Formula	Symmetry	System	Functional	Remark	Result	experimental value
RhCo2	Fd-3m, No. 227	-	GGA-PBEsol	-	DOS near EF (about ±0.4 eV) 1.186 states/eV per atom; maximum spin magnetic moment on a single atom 1.904 μB	-
PbSnSSe	Pm, No. 6	2D sheet, number of layers: 1	HSE	-	calculated E_gap 1.3 eV	-
Ni2Cu3Al3(10-10)	P-62m, No. 189	5.6 Å thin film	r²SCAN	-	DOS near EF (about ±0.2 eV) 0.587 states/eV per atom	-
Hf2TaC2N	P3m1, No. 156	neutral N antisite on the C site (N_C) (next to 3 Hf and 3 Ta), vs. pure elements, 54 atoms/cell	rMS-RPBEl	doubtful: it includes the strain energy of another functional's geometry	E_f -0.7 eV	-
Ba3Sr3AgZn2	P31m, No. 157	neutral Sr vacancy (V_Sr), vs. pure elements, 27 atoms/cell	GGA-PBEsol	-	E_f 0.7 eV	-
Fe8Co7Ni	I4/mmm, No. 139	neutral Co vacancy (V_Co) (site 4 of 4), 32-atom host supercell	r2SCAN+rVV10	-	DOS near EF (about ±0.4 eV) 0.557 states/eV per atom; spin polarisation in the vicinity of the Fermi level -52.04 %; net spin magnetization integrated over the cell 73.72 μB; maximum spin magnetic moment on a single atom 3.163 μB	-
hafnium disilicide	C2/c, No. 15	Sb atom occupying a Si lattice site (Sb_Si) (next to 4 Hf and 4 Si), 1 out of 20	r2SCAN+D3(BJ)-ATM+SOC	doubtful: it includes the strain energy of another functional's geometry	substitution energy E_sub 1.1 eV	-
CoNiZnGe(110)	F-43m, No. 216	6.0 Å thin film	PBEsol+DMFT	-	calculated E_gap 0.0 eV	-
VB2F8	C2/m	O substituting for F (site 3 of 3), 12.5% O	LDA	-	net spin magnetization integrated over the cell 2 μB; maximum spin magnetic moment on a single atom 1.870 μB	-
BSi2P	I-42d, No. 122	Sn atom occupying a P lattice site (Sn_P), 1 out of 16	r²SCAN	doubtful	substitution energy E_sub 3.0 eV	-
YCu2Zn3	P6/mmm, No. 191	Cd atom occupying a Cu lattice site (Cd_Cu), 1 out of 12	r2SCAN+SOC	doubtful: it includes the strain energy of another functional's geometry	substitution energy E_sub 0.5 eV	-
GaAlAsSb	Pmm2	(100) surface, 10.5 Å film	r²SCAN	-	valence band maximum below the vacuum level 4.9 eV	-
BaIrO2	Cmcm	-	LAK	-	calculated E_gap 0.0 eV	-
Al6P2AsSb3	P3m1, No. 156	Sn atom occupying a Sb lattice site (Sn_Sb) (site 1 of 3), 1 out of 12	rSCAN	doubtful: it includes the strain energy of another functional's geometry	substitution energy E_sub 1.2 eV	-
Hf5TiPdSb	Pmm2, No. 25	-	LAK	doubtful: it includes the strain energy of another functional's geometry	E_f -0.2 eV per atom	-
CaFAt	P4/nmm, No. 129	-	HSEsol	-	calculated E_gap 3.8 eV	-
Ge14Sb2Se19	R3, No. 146	distant dopant pair	HSE	-	DOS near EF (about ±0.4 eV) 0.264 states/eV per atom	-
stannous sulfide(100)	I4/m, No. 87	5.5 Å thin film	HISS	-	electron affinity (EA) 3.6 eV	SnS (orthorhombic (GeS-type, Pnma)): electron affinity = 3.78 eV ((100) face, photoemission plus optical absorption)
Ag3Zn3Al	P6_3/m, No. 176	-	HSE	-	DOS near EF (about ±0.4 eV) 0.199 states/eV per atom	-
BaNiGe	P4/nmm, No. 129	-	PET-OMat-S (machine-learned potential)	-	stiffness matrix element C11 62.93 GPa; stiffness matrix element C12 -14.42 GPa; stiffness matrix element C13 -0.52 GPa; stiffness matrix element C33 0.09 GPa; stiffness matrix element C44 -0.02 GPa	-
V7W2Mo2(001)	C2/m, No. 12	11.4 Å thin film	GGA-PBEsol	-	work function Φ 4.2 eV	-
LaCoNi	P-6m2, No. 187	neutral interstitial N (N_i), 24-atom host supercell	HSE	-	spin polarisation in the vicinity of the Fermi level -21.06 %; net spin magnetization integrated over the cell 13.37 μB; maximum spin magnetic moment on a single atom 2.008 μB	-
MgAl3Sc2Cd2	Immm, No. 71	-	GGA-PBEsol	-	calculated E_gap 0.0 eV	-
Ti6CuAl5	Cmmm	neutral Ti-on-Al antisite (site 2 of 3), 36-atom cell	TM	-	DOS near EF (about ±0.4 eV) 0.960 states/eV per atom	-
HfPd9Bi2	P4/mmm, No. 123	neutral Bi antisite on the Pd site (Bi_Pd) (site 1 of 4), vs. pure elements, 24 atoms/cell	GGA-PBEsol	-	E_f 3.2 eV	-
GaAl2PSb2	Cm, No. 8	-	r2SCAN+rVV10	doubtful: the k-points may have missed a band edge, or a crossing of bands	calculated maximum bandgap in the neighbourhood of the Fermi energy 0.868 eV; calculated E_gap (HOMO-LUMO) 0.868 eV	-
ZnSiN2	R3m	neutral Si interstitial, 28-atom cell, from the pure elements	r2SCAN+rVV10	doubtful: a label or description may not fit the structure that was computed	E_f 3.5 eV	-
TiTaPt2Al4	Pmm2	neutral Al vacancy (site 3 of 4), 32-atom cell, from the pure elements	GGA-PBEsol	-	E_f 2.2 eV	-
Ti3InO	Cmcm	-	PBEsol+DMFT	-	largest long-lived d-shell local moment in the paramagnetic state 0.260 μB; maximum equal-time d-shell moment 1.652 μB; quasiparticle mass enhancement 1.313	-
MnAl3	Fmmm, No. 69	-	HSE	-	DOS near EF (about ±0.4 eV) 0.363 states/eV per atom; spin polarisation in the vicinity of the Fermi level -12.48 %; maximum spin magnetic moment on a single atom 4.009 μB	-
Nb3WSi2C6	P3m1, No. 156	-	r²SCAN	-	unit cell dimension a 3.235 Å; c-axis length 16.83 Å	-
Ca4PdIn(010)	C2/c, No. 15	13.8 Å thin film	HSE	doubtful: it includes the strain energy of another functional's geometry	surface formation energy 0.5 J/m²	-